Simulation summary

| Formula | Space group | Case | Method | Remark | Result | experiment |
|---|---|---|---|---|---|---|
| moganite (silica) | C2/c, No. 15 | - | r²SCAN+D3(BJ)-ATM | - | lowest optical phonon at the zone centre (negative if imaginary) 68.04 cm⁻¹; mean electronic relative permittivity 2.411; long-wavelength refractive index (mean over directions) 1.553 | SiO2 (amorphous): electronic permittivity = 2.13 (293 K, square of refractive index); SiO2 (tridymite): refractive index = 1.47 (average) |
| BaPdO₃ (barium palladium oxide) | P6₃mc, No. 186 | - | HSE06 | doubtful | hole mass (harmonic mean over directions) 3.408 m_e | - |
| RbCu₂VS₄ (rubidium copper vanadium sulfide) | Ama2, No. 40 | [100], [010] shear strain component = +4.5% | HSE06 | - | calculated smallest direct gap 2.268 eV; energy relative to the unstrained cell 0.904 meV/atom; shear stress 0.276 GPa | unstrained RbCu2VS4 (Ama2): band gap = 1.45 eV (optical measurement) |
| copper(I) dicyanamide | Cmcm, No. 63 | (010)-plane biaxial strain: +2%, cell clamped out of plane | r2SCAN | - | calculated smallest direct gap 2.910 eV | - |